Calculated properties

DFT-PBEsol gives the (11-20) face of rhombohedral GaIn3PSb3 (R3m) (d_slab = 8.8 Å) a CBM depth below vacuum of 3.9 eV.
HSE12 predicts that the (010) face of monoclinic CdMgSSe (Pm) (d_slab = 6.2 Å) has a CBM depth below vacuum of 3.3 eV.
HSE06+D3 predicts that a nanosheet of triclinic ScSe2 (P-1) (3 ML) has a CBM depth below vacuum of 4.4 eV.
DFT-r2SCAN gives the (110) face of orthorhombic Ca2CdAsBi (Cmc2_1) (d_slab = 8.6 Å) a CBM depth below vacuum of 2.5 eV.
rev-vdW-DF2 predicts that the (110) surface of BaSiF6 (Fm-3m) (9.0 Å film) has a CBM depth below vacuum of 2.9 eV.
DFT (LDA) predicts that the (100) face of tetragonal HgCdS2 (P-4m2) (d_slab = 14.5 Å) has a CBM depth below vacuum of 5.1 eV.
HSE06+D3(BJ) gives a nanosheet of monoclinic Sn2Ti2ZrSe10 (C2/m) (1L) a CBM depth below vacuum of 5.2 eV.
DFT-PBEsol gives the (100) surface of Ga2Al3Sb5 (I-4m2) (8.7 Å film) a CBM depth below vacuum of 4.1 eV.
DFT-HSE06 predicts that the (100) face of orthorhombic CdBeSe2 (Pna2_1) (d_slab = 13.5 Å) has a CBM depth below vacuum of 3.5 eV.
DFT-HSE06 predicts that the (11-20) face of rhombohedral SnCd4S4Se (R3m) (d_slab = 5.8 Å) (remark: doubtful: the cell's symmetry or starting geometry may have kept it from a lower structure) has a CBM depth below vacuum of 4.5 eV.
PBEsol+D3(BJ) gives a (100) film of HgZnSe2 (about 11 Å thick ({10-10} on the underlying hexagonal axes)) a CBM depth below vacuum of 4.3 eV.
DFT-HSE06 gives the (010) face of bowieite (Rh2S3) (d_slab = 8.9 Å) a CBM depth below vacuum of 5.5 eV.
DFT-HSE06 gives the (100) surface of InP (P42/mnm) (17.9 Å film) a CBM depth below vacuum of 4.0 eV. In experiments on InP (F-43m), the electron affinity is 4.3 eV ((100) face, cleaned and annealed surface, UV photoemission).
TASK gives the (110) face of cubic CuMgP (F-43m) (d_slab = 10.2 Å) a CBM depth below vacuum of 2.2 eV.
rVV10 predicts that a sheet of BiSeI (P21/m) (3 layers) has a CBM depth below vacuum of 4.9 eV. When BiSeI (Pnma) is measured, the electron affinity is 4.1 eV (film, UPS ionisation energy minus the measured optical gap).
DFT-r2SCAN gives the (100) face of tetragonal FeLiCl4 (I-4) (d_slab = 8.4 Å) a CBM depth below vacuum of 6.1 eV.